First-principles data

* Sr2CaBN3 (P4/mmm): SevenNet-l3i5 (machine-learned potential) atomic volume 16.8 Å^3/atom
* Ti6SiSn2 (P-62m): r2SCAN meta-GGA atomic volume 17.9 Å^3/atom
* Ta2V3Ni (R-3m): PET-OMat-S (machine-learned potential) atomic volume 14.6 Å^3/atom
* Ti4Ta4CrMo (P-1), (001) biaxial strain, ε = -3.6%: optB88-vdW atomic volume 16.1 Å^3/atom
* L10 NiFe (P4/mmm): TPSS atomic volume 11.0 Å^3/atom; vs lab value: volume 11.49 Å³/atom (diffraction)
* ordered Cd0.6Hg0.4Se (R3m), (10-10) biaxial strain, ε = +0.5%: Stillinger-Weber (force field) atomic volume 28.0 Å^3/atom
* MgSnN2 (I-42d), -2% [100] uniaxial strain: PET-MAD-S 1.6 (machine-learned potential) atomic volume 13.9 Å^3/atom
* HfNb4 (C2/m): PET-OMat-S (machine-learned potential) atomic volume 19.0 Å^3/atom
* Ga3AlSb2As2 (Fmm2): r2SCANh atomic volume 25.6 Å^3/atom
* MgIn2Ru3Ir3Sn3 (Imm2): SevenNet-l3i5 (machine-learned potential) atomic volume 16.8 Å^3/atom
* ZrAg5 (P4/mmm): vdW-DF2 atomic volume 20.6 Å^3/atom
* ordered AlP0.4As0.6 (I-4m2), (110) biaxial strain, ε = -2%: GFN1-xTB (tight binding) atomic volume 21.1 Å^3/atom